First-principles data

[rev-vdW-DF2] orthorhombic silver difluoride, (001) in-plane biaxial strain of +3%: volume = 14.4 Å³ per atom [observed: unstrained AgF2 (Pbca): volume 13.59 Å³/atom (diffraction)]
[RPBE] TaNbC2 [P-6m2]: density of states within about 0.2 eV of the Fermi level = 0.398 states/eV per atom, mean Fermi velocity = 4.364 10⁵ m/s
[SevenNet-0 (machine-learned potential)] ScInO₃ [R32], (0001) in-plane biaxial strain of +1%: energy relative to the unstrained cell = 2.223 meV/atom, mean in-plane stress, positive in tension = 2.807 GPa
[HSE06@PBE] SnGeSi₄N₈ [Pm], +1% biaxial (001) strain at constant perpendicular cell length: calculated band gap = 3.86 eV
[HSEsol] MgSiN2 [R3m], on the lattice of MgGeN2: calculated band gap = 2.21 eV [observed: unstrained MgSiN2 (wurtzite-type superstructure, orthorhombic, Pna21): band gap 5.6 eV (powder, X-ray absorption and emission spectroscopy)]
[PBEsol] Cd₂Bi₂O₇ [C2/m] (remark: doubtful: it relaxed to a cell whose proportions differ from the given one's by over 8%): formation energy = -0.77 eV per atom
[PBEsol] cinnabar (mercuric sulfide): volume = 22.9 Å³ per atom [observed: volume 23.55 Å³/atom (diffraction)]
[LDA] Mo₂Co [Fm3̄m], under 3 GPa: volume = 14.7 Å³ per atom
[PET-OMat-S+D3(BJ) (machine-learned potential)] Y2Sc3N5 [R-3m], +0.5% biaxial strain in the (0001) plane: volume = 12.6 Å³ per atom
[PBEsol] zinc metaphosphate [Cc], +2% [100] uniaxial strain, lateral dimensions fixed: mean electron effective mass = 0.52 electron masses
[PBE] MnFe₃Pt₂Ni₂ [Pmmm]: density of states within about 0.2 eV of the Fermi level = 1.004 states/eV per atom, spin polarisation near the Fermi level = -39.67 %, largest spin moment on one atom = 3.128 μB
[PBE0@PBE] rock-salt NaCl [Fm3̄m]: calculated band gap = 7.28 eV [observed: band gap 8.5 eV (rock-salt, approximate)]
[PET-OMat-S (machine-learned potential)] Sn₂TeS [P4/mmm]: volume = 29.3 Å³ per atom
[PBEsol] Ba₄Zr₂SnPbO₁₂ [I4/mmm], [110]–[001] shear strain: +2.25%: energy relative to the unstrained cell = 1.847 meV/atom, shear stress = 1.788 GPa
[MACE-MPA-0 (machine-learned potential)] Ru₂Ni₃Zn [P4/mmm]: lowest optical phonon at the zone centre (negative if imaginary) = 52.44 cm⁻¹
[r2SCAN+D3(BJ)] Hf₃ZrS₅Se₃ [Cm], (100) in-plane biaxial strain of -1%: longest distance from Zr to its first shell of neighbours = 2.678 Å, strain normal to the (100) plane = 0.430 %